First-principles data

Q: What does GGA-PBE give for Zn2NiPd (No. 47) (+2.4% shear deformation between [100] and [001])?
A: The calculated bandgap energy is 0.00 eV.

Task: estimate the r²SCAN result for CoNiCu2 (Pmm2) (+1% uniaxial strain along [001]).
Answer: calculated bandgap energy 0.00 eV

As measured, BaMgF4 (Cmc21) has an optical gap of 9.5 eV (absorption onset from transmission and excitation spectra).
Task: estimate the HSE06@PBE result for BaMgF4 (Pmn21).
Answer: calculated bandgap energy 7.91 eV

Task: estimate the GGA-PBEsol result for PtCo2Si6 (No. 71) ((100) biaxial strain, ε = -0.75%).
Answer: calculated bandgap energy 0.00 eV

Q: What does HSE06@PBE give for Hg4SiS6 (No. 9)?
A: The calculated bandgap energy is 1.27 eV.

Task: estimate the GW (G0W0@PBE) result for ordered InGa0.5Al0.5O3 (No. 187).
Answer: calculated bandgap energy 3.07 eV

Task: estimate the GGA-PBE result for Li2AsPS6 (Cm) (+2% biaxial strain in the (100) plane).
Answer: calculated bandgap energy 1.34 eV

Q: What does GW (G0W0@PBE) give for TiSnS4 (P3m1) (+2% biaxial strain in the (0001) plane, other dimensions held)?
A: The calculated bandgap energy is 1.33 eV.

Task: estimate the GGA-PBEsol result for a freestanding sheet of CuBrCl.
Answer: calculated bandgap energy 0.00 eV

Q: What does LDA give for HfTiSi2 (P21/m) (+1.6% biaxial strain in the (001) plane)?
A: The calculated bandgap energy is 0.00 eV.

Q: What does r²SCAN give for AgMo (No. 221)?
A: The calculated bandgap energy is 0.00 eV.

Task: estimate the GGA-PBE result for VSnS4 (P-3m1).
Answer: calculated bandgap energy 0.00 eV

Task: estimate the PW91 result for fluorite-type CoSi2 ((001) biaxial strain, ε = -2%).
Answer: calculated bandgap energy 0.00 eV

Q: What does rev-vdW-DF2 give for Bi2AgCoY2 (No. 160) (+2% (0001) biaxial strain, out-of-plane dimension fixed) (remark: doubtful: the gap is so narrow that the bands may be crossed or inverted)?
A: The calculated bandgap energy is 0.09 eV.

Q: What does r2SCAN+D4 give for Cs2SeBrF6 (No. 225)?
A: The calculated bandgap energy is 0.00 eV.

As measured, Ta2O5 (phase not stated) has a band gap of 3.9 eV.
Q: What does HSE06@PBE give for Ta2O5 (No. 25)?
A: The calculated bandgap energy is 3.85 eV.

Experimentally, unstrained TiN (rock-salt (B1), Fm-3m) has a band gap of 0 eV (a metal, no gap).
Q: What does optB86b-vdW give for delta-TiN ((001) biaxial strain, ε = -3%)?
A: The calculated bandgap energy is 0.00 eV.

Q: What does PBE0@PBE give for melilite-type CdBa2Ge2O7 (at the lattice parameters of Ba2ZnGe2O7)?
A: The calculated bandgap energy is 5.60 eV.

Q: What does GW (G0W0@PBE) give for ordered In0.5Al0.5P0.5Sb0.5 (No. 25) (-1.2% uniaxial deformation along [001])?
A: The calculated bandgap energy is 0.71 eV.

Task: estimate the GGA-PBEsol result for Hf2BiKO6 (No. 38) (at p = 10 GPa).
Answer: calculated bandgap energy 3.65 eV

As measured, ZnSe (P63mc) has a band gap of 2.8 eV (wurtzite).
Task: estimate the HSE06@PBE result for wurtzite ZnSe.
Answer: calculated bandgap energy 2.34 eV

Q: What does LDA give for HgZnTe2 (P3m1) (on the lattice of CdZnTe2)?
A: The calculated bandgap energy is 0.15 eV.

Q: What does GGA-PBE give for PbGeSi2O8 (No. 6)?
A: The calculated bandgap energy is 0.73 eV.

Q: What does PBE0@PBE give for ordered MgCl1.5Br0.5 (No. 156)?
A: The calculated bandgap energy is 6.57 eV.

Task: estimate the r2SCAN+D4 result for Ba4KSb3O (No. 140).
Answer: calculated bandgap energy 1.31 eV

Experiment gives Cs2HgSe2 (Pbam) an optical gap of 3.0 eV (at an unstated temperature, by diffuse reflectance, on a powder).
Q: What does r²SCAN give for Cs2HgSe2 (Pbam)?
A: The calculated bandgap energy is 2.30 eV.

Q: What does AM05 give for LaYAl2O6 (Imm2)?
A: The calculated bandgap energy is 4.12 eV.

Q: What does GW (G0W0@PBE) give for NaCl-type KH?
A: The calculated bandgap energy is 5.95 eV.

Q: What does GFN1-xTB (tight binding) give for SiGe3 (P-4m2)?
A: The calculated bandgap energy is 0.20 eV.

Task: estimate the r²SCAN result for HfGeO4 (No. 65).
Answer: calculated bandgap energy 2.21 eV

Experiment gives unstrained NbN (δ, cubic, Fm-3m) a band gap of 0 eV (a metal, no gap).
Task: estimate the GGA-PBE result for WC-type NbN ((0001) biaxial strain, ε = -1.5%).
Answer: calculated bandgap energy 0.00 eV

Q: What does GGA-PBEsol give for GeSi2N4 (P21/m) (+1.5% biaxial strain in the (001) plane)?
A: The calculated bandgap energy is 3.46 eV.